| compound | space group | case | expt. | functional | remark | result |
|---|---|---|---|---|---|---|
| Ba₂FeSnO₆ | P4/mmm, tetragonal | - | - | PBEsol | - | volume 13.1 Å³/atom |
| In₃PSb₂ | P3m1, trigonal | on the lattice of In3AsSb2 | - | PBEsol | - | mean distance to the nearest neighbour 2.709 Å; mean distance from the P site to its 4 nearest neighbours 2.668 Å |
| BaSrHf₂O₆ | P4/mmm, tetragonal | P4/mmm order with 67% unlike pairs | - | PBE | - | density 7.709 g/cm³; mean distance to the nearest neighbour 2.261 Å |
| ordered Ga₂Se₀.₅Te₂.₅ | Cm, monoclinic | on the lattice of Sb4SeTe5 | - | rVV10 | doubtful | density of states within about 0.2 eV of the Fermi level 0.442 states/eV per atom |
| cubic Laves phase LuAl₂ | Fd3̄m, cubic | - | band gap 0 eV (a metal, no gap) | LDA | - | theoretical band gap 0.00 eV |
| GaAlSb2 | Cm | -1% biaxial strain in the (001) plane | - | PBE | - | volume 23.6 Å³/atom |
| VTi₃Si₂Ge₂ | Pm, monoclinic | +2.4% biaxial strain in the (010) plane | - | vdW-DF-cx | - | density of states within about 0.2 eV of the Fermi level 0.544 states/eV per atom; energy relative to the unstrained cell 12.14 meV/atom; mean in-plane stress, positive in tension 5.231 GPa |
| NaMgSb | P4/nmm, tetragonal | -3.6% biaxial strain in the (001) plane | unstrained NaMgSb (P4/nmm): volume 27.57 Å³/atom (diffraction) | PBE | - | volume 26.4 Å³/atom |